Computed values

With evGW@r²SCAN, we obtain for Pb2SSe (P-4m2) a calculated smallest direct gap of 1.315 eV. As measured, PbS0.5Se0.5 (alloy, Fm-3m) has a band gap of 0.33 eV (300 K). Calculations on Cd₂Hg₂BeS₅ (Imm2, orthorhombic) with HSE yield a calculated smallest direct gap of 1.438 eV. With HSE, we obtain for PbSnGe₂Si₈ (P1, triclinic) (+2.4% biaxial strain in the (010) plane, other dimensions held) a calculated smallest direct gap of 0.912 eV, an energy relative to the unstrained cell of 15.24 meV/atom and a mean in-plane stress, positive in tension of 4.224 GPa. With B1WC, we obtain for Zn₄Hg₃CdS₈ (P3m1, trigonal) a calculated smallest direct gap of 1.238 eV. With r²SCAN+D3(BJ), we obtain for Ir₄P₄Te₃S (R3, rhombohedral) (-1.5% biaxial strain in the (0001) plane) a calculated smallest direct gap of 1.668 eV. With HSE, we obtain for Sr₂AsBr (R3̄m, rhombohedral) (+1.2% biaxial strain in the (0001) plane) a calculated smallest direct gap of 2.073 eV. With GGA-PBEsol, we obtain for Hf2N2S (I4/mmm) a calculated smallest direct gap of 1.377 eV. With GW (G₀W₀@r²SCAN), we obtain for AlInScN₃ (P3m1, trigonal) (+2% biaxial strain in the (0001) plane, other dimensions held) a calculated smallest direct gap of 3.332 eV. With GW (G₀W₀@r²SCAN), we obtain for Ga₅NAs₄ (I4̄m2, tetragonal) a calculated smallest direct gap of 0.815 eV. Calculations on ZnB₂O₄ (C2/c, monoclinic) with PBEsol+SOC yield a calculated smallest direct gap of 4.653 eV. Calculations on CdCsAs (P4/nmm, tetragonal) with DFT-LDA yield a calculated smallest direct gap of 0.235 eV. With HSE12, we obtain for Tl₂LaAcSe₂S₂ (P2/m, monoclinic) a calculated smallest direct gap of 2.933 eV. With HSE, we obtain for NaAgGa2Te4 (I-4) (-1.5% biaxial strain in the (001) plane) a calculated smallest direct gap of 1.668 eV, an energy relative to the unstrained cell of 1.538 meV/atom and a mean in-plane stress, positive in tension of -0.512 GPa. Calculations on SnSrS₃ (R3̄c, rhombohedral) with r²SCANh+SOC yield a calculated smallest direct gap of 1.135 eV. Calculations on CaZnO2 (Cmcm) with WC yield a calculated smallest direct gap of 2.180 eV. Calculations on Al₄CaSrO₈ (F4̄3m, cubic) with r²SCAN+D3(BJ)-ATM yield a calculated smallest direct gap of 4.807 eV. With HSE, we obtain for AlIn₃ScN₅ (R3m, rhombohedral) (+3% uniaxial strain along [1-100], other dimensions held) a calculated smallest direct gap of 1.345 eV, an energy relative to the unstrained cell of 9.703 meV/atom and a uniaxial stress, positive in tension of 7.133 GPa. With r²SCAN, we obtain for wulfenite (MoPbO₄) (I4₁/a, tetragonal) a calculated smallest direct gap of 3.132 eV. With HSE12s, we obtain for GaAlSe₅ (I4̄, tetragonal) (at 0.5 GPa) a calculated smallest direct gap of 2.507 eV. Calculations on AlCsS₂ (C2/c, monoclinic) (+2.4% uniaxial strain along [010]) with sX-LDA yield a calculated smallest direct gap of 3.792 eV. Calculations on Ga₅P₄Sb (R3m, rhombohedral) with evGW0@r²SCAN yield a calculated smallest direct gap of 0.973 eV. Calculations on Ti₂MgO₅ (Cmcm, orthorhombic) (on the lattice of MgCr2O5) with r²SCAN+rVV10 yield a calculated smallest direct gap of 3.319 eV. Experimentally, unstrained Ti2MgO5 (pseudobrookite, Cmcm) has a band gap of 3.4 eV. Calculations on Zn₂AsBr (P4̄m2, tetragonal) (on the lattice of Zn2PBr) with HSE yield a calculated smallest direct gap of 2.155 eV. Calculations on TaYO₄ (Cmc2₁, orthorhombic) with HSEsol yield a calculated smallest direct gap of 5.425 eV and a hole mass (harmonic mean over directions) of 1.946 m_e. Measurements on TaYO4 (C2/c) find a band gap of 5.0 eV (transmittance).